DFT results

With DFT-PBE, we obtain for L12 LaPd3 (Pm-3m) an average nearest-neighbor distance ⟨d_NN⟩ of 2.991 angstrom, a lattice parameter a of 4.230 angstrom and an average Pd-site bond length (12 nearest neighbors) of 2.991 angstrom. As measured, it has a = 4.225 Å (diffraction).
Calculations on NiMo2 (P-3m1) (on the lattice of NiAl2) with DFT-PBEsol yield an average nearest-neighbor distance ⟨d_NN⟩ of 2.501 angstrom and an average Mo-site bond length (3 nearest neighbors) of 2.501 angstrom.
With DFT-PBEsol, we obtain for Mo₂S₈SnTi (No. 12) (uniaxial ε_[100] = +2.25%, ε_⊥ = 0) an average nearest-neighbor distance ⟨d_NN⟩ of 2.420 angstrom, a shortest Mo nearest-neighbour distance of 2.396 angstrom and a longest Mo–X distance (X = first-shell neighbor) of 2.414 angstrom.
With DFT-PBEsol, we obtain for InAlO3 (R3c) (+2.25% biaxial strain in the (0001) plane, other dimensions held) an average nearest-neighbor distance ⟨d_NN⟩ of 1.966 angstrom, a shortest O nearest-neighbour distance of 1.923 angstrom and a longest O–X distance (X = first-shell neighbor) of 2.299 angstrom.
Calculations on NbO₄Zr (No. 166) (uniaxial ε_[112̄0] = -2.25%, ε_⊥ = 0) with DFT-PBEsol yield an average nearest-neighbor distance ⟨d_NN⟩ of 2.130 angstrom, a shortest Nb nearest-neighbour distance of 2.119 angstrom and a longest Nb–X distance (X = first-shell neighbor) of 2.145 angstrom.
With PBE+D3(BJ), we obtain for CdO₆Sn₅ (No. 25) (-4.5% equibiaxial strain in (001), other strain components zero) an average nearest-neighbor distance ⟨d_NN⟩ of 2.148 angstrom, a shortest O nearest-neighbour distance of 2.106 angstrom and a longest O–X distance (X = first-shell neighbor) of 2.642 angstrom.
With DFT (r2SCAN), we obtain for ordered HgSe₀.₇₅Te₀.₂₅ (No. 156) (in the Cd₄Se₃Te lattice) an average nearest-neighbor distance ⟨d_NN⟩ of 2.683 angstrom and an average Hg-site bond length (4 nearest neighbors) of 2.706 angstrom.
Calculations on Al2NP (P3m1) (on the lattice of Ga2NP) with DFT-PBE yield an average nearest-neighbor distance ⟨d_NN⟩ of 2.069 angstrom and a mean first-shell distance ⟨R⟩ for the Al site of 2.140 angstrom.
Calculations on fluorite-type stannic oxide with DFT-PBEsol (remark: doubtful) yield an average nearest-neighbor distance ⟨d_NN⟩ of 2.205 angstrom, a lattice parameter a of 5.092 angstrom and an average Sn-site bond length (8 nearest neighbors) of 2.205 angstrom.
Calculations on B₄V₃ (No. 71) (+1.6% equibiaxial strain in (001), other strain components zero) with DFT-PBEsol yield an average nearest-neighbor distance ⟨d_NN⟩ of 1.963 angstrom, a shortest B nearest-neighbour distance of 1.730 angstrom and a longest B–X distance (X = first-shell neighbor) of 1.771 angstrom.
Calculations on a nanosheet of HfSSe₃Ta (-0.8% equibiaxial in-plane strain) with DFT-PBEsol yield an average nearest-neighbor distance ⟨d_NN⟩ of 2.530 angstrom, a thickness d from the bottommost to the topmost atom of 3.287 angstrom, a shortest S nearest-neighbour distance of 2.455 angstrom and a longest S–X distance (X = first-shell neighbor) of 2.501 angstrom.
With DFT-PBE, we obtain for ClCsIK (No. 160) (sheared by +2.25% between the [11̄00] and [0001] axes) an average nearest-neighbor distance ⟨d_NN⟩ of 3.404 angstrom, a shortest K nearest-neighbour distance of 3.294 angstrom and a longest K–X distance (X = first-shell neighbor) of 3.576 angstrom.